trigonal Mn$_{2}$MgAs$_{2}$ (P-3m1) by r2SCAN → largest atomic moment 4.00 μB, magnetisation 0.00 T, lead of parallel spins over the best other order -346 meV per magnetic atom
Li8Pd9Pb3 (R-3m) by PBE → energy of formation -0.4 eV per atom
Tm$_2$CuO$_4$ (Cmce) by r2SCAN (remark: 4f moments left out) → net moment 0.0 μB per atom
CrNiAs (P-62m) by r2SCAN → net moment 1.1 μB per atom [lab value: saturation moment per atom = 0.3713 μB (powder, 4.2 K, SQUID magnetometry)]
beta-boron trioxide by PET-OMAD, Reuss's bound at 300 K (on a structure that the potential relaxed and DFT didn't) → Reuss bulk modulus at 300 K by a learned potential 107 GPa [lab value: bulk modulus = 169.9 GPa (XRD equation of state)]
CsHoF4 (C2/m) by r2SCAN+rVV10 → bulk modulus 40 GPa
monoclinic Co$_{4}$SrO$_{8}$ (C2/m) by r2SCAN+U → energy of formation -1.5 eV per atom
Cu2BH3S4 (P1) by an optimally tuned hybrid (PBE-based) → tuned share of exact exchange at short range 26.7 %, spread of the Wannier function that it's tuned on 0.61 Å²